Calculated properties

Ga2Al2GeO8 in C2/m, (001) surface, 7.6 Å film by MS2 => calculated Eg^dir 1.654 eV
tetragonal CaF2 in I4/mmm, neutral H interstitial defect (H_i), under +1.5% of biaxial strain in the (001) plane, 24-atom cell by PBE => total magnetization of the cell 1 μB, largest local magnetic moment (spin contribution) 0.600 μB
cubic C in Fd-3m, (111) slab, 8.2 Å film, hydrogen-capped by r2SCAN+D4 (remark: doubtful: it includes the strain energy of another functional's geometry) => E_surf with the bulk solid and H2 molecules as reference states -0.796 J/m^2
monoclinic ordered GeS0.5Te0.5 in Pm, neutral S-site vacancy (V_S), under +0.8% of biaxial strain in the (001) plane (on the ordered crystal's own axes), 32-atom cell by PBE => average outward movement of the atoms coordinating the defect site -0.494 Å, largest atomic shift in the host crystal 1.649 Å
β-Si3N4 in P6_3/m, neutral N-site vacancy (V_N) (site 1 of 2), 28-atom cell, N-rich by LDA (remark: doubtful: it includes the strain energy of another functional's geometry) => defect formation energy 6.14 eV
tetragonal ordered Ge0.5Si0.5S2 in I-4, substitutional Bi impurity at the Si site (Bi_Si), 1 in 5 by PBE => length of lattice vector a 5.809 Å, lattice parameter c 9.134 Å, mean dopant–neighbour distance over the 4 closest atoms 2.612 Å, volumetric strain based on volume per atom 5.489 %
tetrataenite (NiFe) by PBEsol => formation enthalpy -0.05 eV per atom
monoclinic ordered Hf0.5Ti0.5O2 in C2/m, (001) slab, 19.5 Å film by PBE => electron affinity χ 5.35 eV
trigonal ordered Ga0.5Al0.5P in P3m1, (11-20) slab, 3.8 Å film by TPSS => IP 5.92 eV
hexagonal ZnAg3 in P6_3/mmc, neutral O interstitial defect (O_i), 24-atom cell, Ag-rich by r²SCAN => defect formation energy -0.72 eV
Ga6Te3Se2S, isolated sheet by PBE (remark: doubtful) => electron affinity χ 4.42 eV
WMoSeTe3 in P3m1, Sb substituting for Te (site 3 of 3), 1 in 12 by PET-OMat-S (machine-learned potential) (remark: doubtful: it includes the strain energy of another functional's geometry) => energy of substitution 0.94 eV
orthorhombic BaSrTi2O6 in Imm2 by PBE => length of lattice vector a 5.694 Å, b-axis length 7.924 Å, lattice parameter c 5.732 Å
orthorhombic ordered Sn0.25Ge0.75 in Fmm2 by PBE => density of states N(E) averaged over approximately EF ± 0.4 eV 0.095 states/eV per atom
hexagonal HgS in P6_3mc, substitutional As impurity at the S site (As_S) (site 1 of 3), 1 in 18 by SevenNet-l3i5 (machine-learned potential) => energy of substitution 0.69 eV
monoclinic Hf2TiC3 in P2/m by r²SCAN => density of states N(E) averaged over approximately EF ± 0.4 eV 0.134 states/eV per atom
rhombohedral Pb4SnSeTe4 in R3m, (11-20) slab, 4.5 Å film by PET-OMAD-S (machine-learned potential) => specific surface energy 0.24 J/m^2
monoclinic CrPSe4 in C2/m by LDA (remark: doubtful: it includes the strain energy of another functional's geometry) => formation enthalpy -0.20 eV per atom
rhombohedral Mg4InSb in R-3m, neutral N interstitial defect (N_i), 24-atom cell, from the pure elements by PET-OMat-S (machine-learned potential) => defect formation energy -0.14 eV
trigonal Al2Cu in P-3m1, neutral Cu-on-Al antisite (Cu_Al), 27-atom cell, Al-rich by PET-OMat-S (machine-learned potential) => defect formation energy 0.33 eV
monoclinic Sr2MgB2S6 in C2/m, (100) slab, 14.5 Å film by r2SCAN+SOC (remark: doubtful: it includes the strain energy of another functional's geometry) => specific surface energy 0.50 J/m^2
Mo, (110) slab, 4.5 Å film by r2SCAN+D3(BJ)-ATM+SOC => workfunction 4.42 eV [experiment: work function 4.95 eV ((110) face)]
PdAu in R-3m, under +1% of biaxial strain in the (0001) plane ({111} on the underlying cubic axes) by PBEsol (remark: doubtful) => density of states N(E) averaged over approximately EF ± 0.4 eV 0.683 states/eV per atom
cubic Mg3MnO4 in Pm-3m, substitutional Cu impurity at the Mn site (Cu_Mn), 1 in 4 by LDA => total magnetization of the cell 4 μB, largest local magnetic moment (spin contribution) 4.567 μB
SnSi2 in I41/amd, (110) surface, 3.5 Å film by PET-OMAD-S (machine-learned potential) => specific surface energy 0.99 J/m^2
triclinic Hf2Ti4C3N3 in P1 by r²SCAN => length of lattice vector a 3.115 Å, b-axis length 5.393 Å, lattice parameter c 8.176 Å
triclinic ordered NbAs0.625P0.375 in P1 by PET-OMAD-S (machine-learned potential) => cell volume per atom 16.6 Å³ per atom
monoclinic MgGeO3 in C2/m by PBE (remark: without LO-TO splitting) => highest Γ-point phonon frequency 787 1/cm [experiment: MgGeO3 (R-3): highest zone-centre phonon 722 cm⁻¹ (powder, Raman and infrared spectroscopy)]
trigonal NiCuSb2 in P-3m1, (10-10) slab, 7.0 Å film by AM05 => density of states N(E) averaged over approximately EF ± 0.2 eV 0.568 states/eV per atom
orthorhombic InGaPAs in Pmm2 by PBEsol => cell volume per atom 23.9 Å³ per atom
rhombohedral ordered In1.5Al0.5O3 in R3, substitutional Cd impurity at the In site (Cd_In) (site 3 of 3), 1 in 12 by optB88-vdW => total magnetization of the cell 1 μB, largest local magnetic moment (spin contribution) 0.114 μB
RuCoNiSi6 in Imm2, (100) surface, 3.8 Å film by PBE => average distance from each atom to its closest neighbor 2.317 Å, slab thickness d between the centres of the outermost atoms 2.199 Å, separation of the closest pair of atoms 2.295 Å